Computed values

Ga3 Hf2 W1 (R$\bar{3}$m, #166) by r2SCAN+SOC -> volume 17 Å³ per atom
LiNbO3-type ZnSnO3 (R3c) by SevenNet-0 (machine-learned potential) -> volume 12 Å³ per atom
Co6 Fe2 Pt1 (C2/m, #12) by EAM (force field) -> volume 11 Å³ per atom
As1 Fe2 P1 Se2 (P2$_1$, #4) by DFT-r2SCAN -> volume 15 Å³ per atom
Co2 Ta3 V1 (Fmm2, #42) by DFT-PBEsol -> volume 14 Å³ per atom
O5 S1 W2 (P4mm, #99) by DFT-r2SCAN -> volume 18 Å³ per atom
Nb3 Ta2 Te4 (Cm, #8) by DFT-PBEsol -> volume 21 Å³ per atom
Br1 Ni1 Te1 (P$\bar{1}$, #2) by rev-vdW-DF2 -> volume 23 Å³ per atom
MgIn2SiO6 (I4/m) by WC -> volume 10 Å³ per atom
Sb2Se2Te (Cm) by HSE06+D3 -> volume 29 Å³ per atom [experiment: Sb2Se2Te (R3m): volume 28.79 Å³/atom (diffraction)]
Cd1 Hg2 Se1 Te2 (Imm2, #44) by DFT-PBEsol -> volume 32 Å³ per atom
ordered In$_{0.2}$Ga$_{0.4}$Al$_{0.4}$As (Cm, #8) by DFT-PBEsol -> volume 19 Å³ per atom